| compound | symmetry | functional | remark | result | observed |
|---|---|---|---|---|---|
| InSe (0001) (P6₃/mmc)/SiS₂ (100) junction | - | r2SCAN+rVV10 | - | separation work 0.127 J m-2; closest atomic contact across the interface 3.65 angstrom; interface dipole potential 0.0840 eV | - |
| ZnAlSbTe | #160 | r2SCAN | - | net magnetic moment μ 0.00 μB per atom | - |
| P-3m1 CaMg2Sb2(0001) on Fd-3m Ge(111) | - | r2SCAN+rVV10 with HSE06 band edges | - | valence band offset ΔEv (positive if lower in Ge) -0.172 eV; conduction band offset ΔEc (positive if lower in Ge) 0.331 eV | - |
| AlGaN₂ (100) [wurtzite (11-20)] deposited on Cu₃VS₄ (100) | - | r2SCAN+rVV10 with HSE06 band edges | - | valence band offset ΔEv (positive if lower in Cu₃VS₄) -0.143 eV; conduction band offset ΔEc (positive if lower in Cu₃VS₄) 2.24 eV | - |
| WC (10-10)/CaIn₂P₂ (0001) junction | - | r2SCAN+rVV10 | - | closest atomic contact across the interface 2.25 angstrom; interface dipole potential 0.911 eV | - |
| Ta₂B (ditantalum boride) | #140 | r2SCAN | - | average volume per atom 13.6 Å3/atom | volume = 13.56 Å³/atom (diffraction) |
| I-42d ZnSnAs2(110) on Pnma P2O5(100) | - | r2SCAN+rVV10 | - | separation work 0.121 J m-2; closest atomic contact across the interface 2.48 angstrom; interface dipole potential 0.121 eV | - |
| 2D heterostructure CH/In2Se3-tet | - | r2SCAN+rVV10 | - | binding energy Eb 12.0 meV/Å²; d_interlayer 2.78 angstrom; interface dipole energy -0.0562 eV | - |
| Sc₂O₃ (110) deposited on cubic C (110) | - | r2SCAN+rVV10 with HSE06 band edges | - | valence band offset ΔEv (positive if lower in C) -2.18 eV; conduction band offset ΔEc (positive if lower in C) -1.80 eV | - |
| SrWO₄ (001) deposited on Cu₂ZnSnS₄ (001), fit 2 | - | r2SCAN+rVV10 with HSE06 band edges | - | valence band offset ΔEv (positive if lower in Cu₂ZnSnS₄) -3.43 eV; conduction band offset ΔEc (positive if lower in Cu₂ZnSnS₄) 1.19 eV | - |
| 2D heterostructure Ca(OH)₂/PdSe₂ | - | r2SCAN+rVV10 with HSE06 band edges | - | conduction band offset ΔEc (positive if lower in PdSe₂) 2.65 eV | - |
| Na₃P (0001) deposited on hexagonal BN (0001) | - | r2SCAN+rVV10 with HSE06 band edges | - | valence band offset ΔEv (positive if lower in BN) 3.81 eV; conduction band offset ΔEc (positive if lower in BN) -0.545 eV | - |
| Hf₃SiC₂ | #194 | r2SCAN | - | K0 190 GPa | - |
| Im-3m Nb(110) on P63/mmc SrAgP(10-10) | - | r2SCAN+rVV10 with HSE06 band edges | this method failed a lab check: a barrier's change between two metals on one substrate | electron barrier height 0.902 eV; hole barrier height 0.0407 eV | - |
| PdSi/InGaP₂ (001) Schottky junction | - | r2SCAN | - | γ_int 0.746 J m-2 | - |
| Lu₂Si₂O₇ (010)/Ba₃W₂O₉ (11-23) junction | - | r2SCAN+rVV10 | - | separation work 1.14 J m-2; closest atomic contact across the interface 2.00 angstrom; interface dipole potential -0.426 eV | - |